Calculated properties

Q: What does r2SCAN+D3(BJ) give for C34H20F4O2 (P-1) (at 4.5 GPa) (remark: without LO-TO splitting)?
A: The ω_max(Γ) is 3272 cm-1.

Q: What does PBEsol give for Mg₃HgZnS₅ (R3m)?
A: The ΔHf is -1.03 eV atom⁻¹.

Task: estimate the r2SCAN result for Rh₅CoAl₆ (Cmmm).
Answer: B0 211 GPa

Task: estimate the LDA result for Cu₅Al₃ (P3m1).
Answer: ΔHf -0.01 eV atom⁻¹

Q: What does HSE06 give for Ag2GeSiTe4 (Fmm2) (-2% uniaxial strain along [001])?
A: The atomic volume is 30.7 A^3/atom.

Task: estimate the PET-OMat-S (machine-learned potential) result for CrIr₅As (P4/mmm).
Answer: C44 132.5 GPa, Poisson's ratio (Voigt–Reuss–Hill average) 0.277, polycrystalline longitudinal sound velocity 4.846 km/s, S-wave velocity of the polycrystalline material 2.690 km/s and Debye characteristic temperature from elastic data 361.4 K

Task: estimate the PET-OMat-S (machine-learned potential) result for Ag₃TaSSe₃ (R3m) ((112̄0)-plane biaxial strain: +1%).
Answer: strain energy per atom 0.704 meV per atom and mean in-plane stress σ∥ (positive = tensile) 0.366 GPa

Q: What does r2SCAN+D3(BJ) give for carbon ditelluride (R3̄m)?
A: The atomic volume is 36.0 A^3/atom.

Q: What does r2SCAN+D3(BJ) give for nitrogen dioxide (P1̄) (at 4.5 GPa)?
A: The atomic volume is 10.5 A^3/atom.
Measurements on NO2 (P21/c) at ambient pressure find a volume of 13.54 Å³/atom (228 K, diffraction).

Q: What does r2SCAN give for Sc₂Cu₆Ge (C2/m) (at 9 GPa)?
A: The atomic volume is 13.5 A^3/atom.

Q: What does rVV10 give for C4H10N2O4 (Pccn) (+2% biaxial strain in the (010) plane, other dimensions held) (remark: doubtful)?
A: The directional harmonic mean hole mass ⟨1/mh*⟩⁻¹ is 6.997 m_e.

Q: What does PBEsol+DMFT give for CrAg₃S₄ (P4̄3m)?
A: The calculated energy gap is 0.00 eV.

Q: What does PET-MAD-S 1.6 (machine-learned potential) give for Ba₂PtPdPb₄ (Amm2)?
A: The atomic volume is 29.1 A^3/atom.

Q: What does LDA give for C₆H₂Cl₂N₂O (P2₁2₁2₁) (at the lattice parameters of C₆H₂Br₂N₂O) (remark: doubtful)?
A: The directional harmonic mean hole mass ⟨1/mh*⟩⁻¹ is 7.773 m_e.

Task: estimate the PBEsol result for IrNi4CuAl4 (Cm) (-3% biaxial strain in the (100) plane).
Answer: lattice constant a 13.32 angstrom, cell parameter along the b axis 3.760 angstrom, unit cell dimension c 4.871 angstrom, density 8.569 g/cm3, average nearest-neighbour interatomic distance 2.408 angstrom and minimum first-shell distance around Cu 2.405 angstrom

Q: What does PBEsol give for Co4PdPt (Cm) (on the lattice of Co4PdNi)?
A: The magnetization M is 1.23 μ_B/atom.

Q: What does PBEsol give for zinc-blende indium(III) nitride (at 15 GPa)?
A: The atomic volume is 14.2 A^3/atom.
In experiments on InN (P63mc) at ambient pressure, the volume is 15.39 Å³/atom (diffraction).

Q: What does r2SCAN give for PdAg₂F₅ (C2/m)?
A: The density of states N(E) averaged over approximately EF ± 0.2 eV is 0.096 states/eV per atom.

Task: estimate the r2SCAN result for ScNb₂O₆ (P2₁) (+2% [100] uniaxial strain).
Answer: lattice constant a 5.836 angstrom, cell parameter along the b axis 4.697 angstrom, unit cell dimension c 7.884 angstrom, density 5.040 g/cm3, average nearest-neighbour interatomic distance 1.989 angstrom and minimum first-shell distance around Nb 1.930 angstrom

Task: estimate the PBEsol result for U₃ReO₁₂ (Im3̄m) ((110)-plane biaxial strain: +1.5%).
Answer: atomic volume 16.9 A^3/atom

Task: estimate the r2SCAN+rVV10 result for Ni₁₂AlP₃ (P4/mmm) (at 6 GPa).
Answer: atomic volume 10.1 A^3/atom

Task: estimate the r2SCAN result for Hf₄SnC₂As (P6̄m2).
Answer: reflectivity R(λ = 589 nm) 49.38 %, real refractive index (589 nm) 3.021, absorption index k at 589 nm 2.776, real refractive index (193 nm) 1.897 and absorption index k at 193 nm 2.031

Task: estimate the LDA result for B1 cadmium telluride ((110) in-plane biaxial strain of +1.5%, no out-of-plane cell relaxation).
Answer: density of states N(E) averaged over approximately EF ± 0.2 eV 0.528 states/eV per atom and average Fermi velocity 5.490 10⁵ m/s

Task: estimate the r2SCAN+SOC result for Ta2Re4Mo (C2/m).
Answer: density of states N(E) averaged over approximately EF ± 0.2 eV 0.667 states/eV per atom